According to PBEsol, NiCo2Ir (#123) (remark: not the ground state) has a cell parameter a of 2.567 Å, a cell parameter along the c axis of 6.936 Å, a ρ_calc of 13.40 g/cc and a nearest-neighbor distance averaged over all atoms of 2.483 Å.
At the SCAN level, ScLaO3 (#167) (at 6 GPa) shows a calculated lowest direct bandgap of 4.678 eV. As measured, ScLaO3 (Pnma) at ambient pressure has a band gap of 6.0 eV (onset of optical conductivity).
According to r2SCAN, HfV2TiSi8 (Cm) (+1% biaxial strain in the (001) plane) has a cell parameter a of 13.70 Å, a b-axis lattice constant of 3.541 Å, a cell parameter along the c axis of 7.048 Å, a ρ_calc of 5.370 g/cc, a nearest-neighbor distance averaged over all atoms of 2.478 Å and a minimum distance from Si to its nearest neighbors of 2.369 Å.
According to PBEsol, CuPt-ordered GaP0.5As0.5 (-0.75% biaxial strain in the (11-20) plane) has a lowest optical phonon frequency at Γ (imaginary shown as negative) of 65.43 cm^-1.